DFT results

We ran GGA-PBEsol on DyZnPO (space group R-3m) and found that its heat of formation is -1.87 eV per atom.

We ran LAK on SnTiCa₂O₆ (space group Amm2) and found that its effective mass of electrons is 0.65 m_e.

When Ge₈Si₇C (space group Cm) (external pressure of 4 GPa) is calculated with GGA-PBE, the V/N is 19.6 Å^3/atom.

When AlB₃N₄ (space group Pmm2) (external pressure of 6 GPa) is calculated with GLLB-SC, the computed minimum direct band gap is 4.854 eV.

When AgFe (space group R3̄m) is calculated with WC, the magnetic moment is 1.42 μ_B/atom.

When Nb₃Ti₂CN₄ (space group Immm) (-1.2% biaxial strain parallel to (010)) is calculated with GGA-PBEsol, the V/N is 9.9 Å^3/atom.

We ran rev-vdW-DF2 on AlBN2 (space group C2/m) (at 1.5 GPa) and found that its lattice constant a is 12.82 angstrom, its lattice parameter b is 2.746 angstrom, its unit-cell edge length c is 5.011 angstrom, its crystallographic density Dx is 2.631 g/cc, its nearest-neighbor distance averaged over all atoms is 1.535 angstrom and its minimum distance from N to its nearest neighbors is 1.419 angstrom.

When ordered In₂S₂.₅Se₀.₅ (space group C2) (+1.6% biaxial strain parallel to (010)) is calculated with SevenNet-0+D3(BJ) (machine-learned potential), the V/N is 23.0 Å^3/atom.

We ran BLYP+D3(BJ) on wurtzite ZnO (space group P63mc) and found that its V/N is 12.1 Å^3/atom. When it is measured, the volume is 11.80 Å³/atom (diffraction).

We ran GGA-PBEsol on cubic hafnium(IV) nitride and found that its lattice constant a is 6.631 angstrom, its crystallographic density Dx is 13.48 g/cc and its nearest-neighbor distance averaged over all atoms is 2.202 angstrom. In the lab, it shows a = 6.701 Å (Th3P4 type) and a density of 13.06 g/cm³ (cubic (c-Hf3N4)).

We ran HSE06@PBE on wurtzite BeS (space group P63mc) and found that its computed E_gap is 4.60 eV. In experiments on BeS (F-43m), the band gap is 5.5 eV.

We ran LDA on VBa₃O₅ (space group I4/mcm) (remark: doubtful) and found that its V/N is 16.2 Å^3/atom.

When OsTiP (space group P6̄2m) (-3% biaxial strain parallel to (101̄0)) is calculated with PET-OMat-S (machine-learned potential), the strain energy Es is 34.67 meV per atom and the average of the two in-plane principal stresses (tension taken as positive) is -13.72 GPa.

When 1T-SnSe2 (space group P-3m1) (+1.5% uniaxial strain along [1-100], other dimensions held) is calculated with r2SCAN+rVV10, the strain energy Es is 1.921 meV per atom and the uniaxial normal stress (compression negative) is 1.615 GPa.

We ran GGA-PBEsol on ordered In₀.₅Ga₀.₅P (space group Cm) and found that its crystallographic density Dx is 4.534 g/cc, its nearest-neighbor distance averaged over all atoms is 2.399 angstrom, its lattice constant a is 6.906 angstrom, its lattice parameter b is 11.96 angstrom, its unit-cell edge length c is 6.554 angstrom and its β angle of the conventional unit cell is 90.01 degrees.

We ran SevenNet-l3i5 (machine-learned potential) on NbZrHf₂O₈ (space group Pmm2) (under uniaxial strain of +0.75% in the [100] direction) and found that its V/N is 11.4 Å^3/atom.

When a two-dimensional crystal of VSSe is calculated with r²SCAN, the max. atomic spin moment ms is 1.077 Bohr magnetons.

We ran GGA-PBEsol on Al₅InN₆ (space group P3m1) (external pressure of 5 GPa) and found that its computed minimum direct band gap is 1.470 eV.

When Hg3Zn (space group Pm-3m) is calculated with PW91, the V/N is 24.0 Å^3/atom.

When L10 GaMn (ferromagnetic configuration) is calculated with GGA-PBEsol, the density of states N(E) averaged over approximately EF ± 0.4 eV is 0.521 states/eV per atom, the electron spin polarization in an energy window around EF is -30.78 % and the max. atomic spin moment ms is 2.416 Bohr magnetons.

We ran HSE06@PBE on ordered WS₁.₅Se₀.₅ (space group Cm) (under uniaxial strain of -0.5% in the [010] direction) and found that its computed minimum direct band gap is 2.003 eV.

We ran r2SCAN+D3(BJ) on titanium orthosilicate (space group P2) and found that its computed E_gap is 4.54 eV.

We ran GGA-PBEsol on CdKSb (space group P6₃mc) (remark: without LO-TO splitting) and found that its highest optical phonon frequency at Γ is 158 1/cm.

We ran GGA-PBEsol on HfSnO4 (space group P2/c) and found that its V/N is 12.0 Å^3/atom.

We ran LDA on Zr₂SrBaO₆ (space group P4/mmm) (external pressure of 3 GPa) and found that its ΔV/V is -1.623 %.

When Al2PCl (space group R-3m) is calculated with AM05, the density of states N(E) averaged over approximately EF ± 0.2 eV is 0.407 states/eV per atom.

We ran GGA-PBEsol on zinc telluride (space group P6₄22) and found that its VRH shear modulus G is 29.35 GPa, its Young's modulus E in the Hill approximation is 74.93 GPa, its energy relative to wurtzite is 121.4 meV per atom, its Poisson's ratio from the Hill-averaged bulk and shear moduli is 0.277, its polycrystalline longitudinal sound velocity is 3.862 km s⁻¹ and its S-wave velocity of the polycrystalline material is 2.146 km s⁻¹. When ZnTe (F-43m) is measured, the shear modulus is 23 GPa (polycrystal, 298 K), the Young's modulus is 61.1 GPa, the Poisson's ratio is 0.31 and the longitudinal speed of sound is 3.8 km/s (298 K).

We ran GGA-PBE on Ti3VO8 (space group P-4m2) (at 2.5 GPa) and found that its V/N is 11.3 Å^3/atom.

When mercuric bromide (space group P4₂/nmc) (-3% equibiaxial strain in (001), other strain components zero) is calculated with PET-MAD-S 1.6+D3(BJ) (machine-learned potential) (remark: without LO-TO splitting), the highest optical phonon frequency at Γ is 176 1/cm.

We ran GGA-PBEsol on In2AlP2Sb (space group Imm2) (+1.5% biaxial strain in the (100) plane) and found that its minimum optical phonon frequency ω_min at the Γ point (imaginary modes negative) is 48.34 1/cm.

When Na2TaSbO6 (space group R-3) (at 9 GPa) is calculated with GGA-PBE, the V/N is 11.4 Å^3/atom.

We ran PET-OMat-S (machine-learned potential) on Zn₈YCs (space group C2/m) (remark: without LO-TO splitting) and found that its highest optical phonon frequency at Γ is 195 1/cm.